First-principles data

* Ba₂Zn₂I (No. 166): r2SCAN+rVV10 volume 34.4 Å³/atom
* Rb₄CaSb₂ (No. 166): r2SCAN+rVV10 volume 54.3 Å³/atom
* KRu₂P₂ (No. 139): r²SCAN volume 20.1 Å³/atom
* Li₄BN₂(N₃) (No. 12): HSE06 volume 10.7 Å³/atom
* CsBi₂CuS₄ (No. 36): r2SCAN+rVV10 volume 25.9 Å³/atom [experiment: volume 26.35 Å³/atom (diffraction)]
* MgRhH2 (P4/mmm): r²SCAN volume 9.2 Å³/atom
* Cu4PS (R-3m): r²SCAN volume 13.9 Å³/atom
* collapsed tetragonal CaFe₂As₂: PBEsol volume 15.8 Å³/atom
* LiAgTa2O6 (R3): r2SCAN+rVV10 volume 11.4 Å³/atom
* PdGe₂Se₂ (No. 148): r2SCAN+rVV10 volume 21.5 Å³/atom
* K₂PdSb₂ (No. 63): r2SCAN+rVV10 volume 32.0 Å³/atom
* Na₂Tl (No. 164): r²SCAN volume 28.1 Å³/atom [experiment: Na2Tl (C2221): volume 30.14 Å³/atom (diffraction)]